Q: What does DFT (r2SCAN) give for Rh16Pt7Ge (Cm)?
A: The volume per atom is 14.2 Å³ per atom.

Q: What does r2SCAN+rVV10 give for Al2GeTe (R-3m)?
A: The volume per atom is 26.3 Å³ per atom.

Task: estimate the hybrid DFT (HSE06) result for InTa3O9 (P21/m).
Answer: volume per atom 12.3 Å³ per atom

Task: estimate the hybrid DFT (HSE06) result for ZnBeSi2N4 (I-4).
Answer: volume per atom 9.3 Å³ per atom

Task: estimate the DFT (r2SCAN) result for Al31Sn (Pm-3m).
Answer: volume per atom 16.4 Å³ per atom

Task: estimate the r2SCAN+rVV10 result for Pb8Sn7IrTe16 (Cm).
Answer: volume per atom 32.3 Å³ per atom

Q: What does DFT (r2SCAN) give for Cu2CdSnSeS3 (Cm)?
A: The volume per atom is 22.0 Å³ per atom.

Task: estimate the DFT (r2SCAN) result for LiIn2AsTe2 (I-4m2) (no spin).
Answer: volume per atom 31.5 Å³ per atom

Task: estimate the hybrid DFT (HSE06) result for Lu3SbO7 (Cmcm).
Answer: volume per atom 12.7 Å³ per atom

Q: What does DFT (r2SCAN) give for MgHfBi (I4/mmm)?
A: The volume per atom is 24.2 Å³ per atom.

Q: What does r2SCAN+rVV10 give for La3Pt4Zn4 (Immm)?
A: The volume per atom is 20.1 Å³ per atom.

Q: What does hybrid DFT (HSE06) give for thallium bismuth disulfide (TlBiS2) (P21/c)?
A: The volume per atom is 30.1 Å³ per atom.
Experimentally, TlBiS2 (R-3m) has a volume of 26.59 Å³/atom (295 K, diffraction).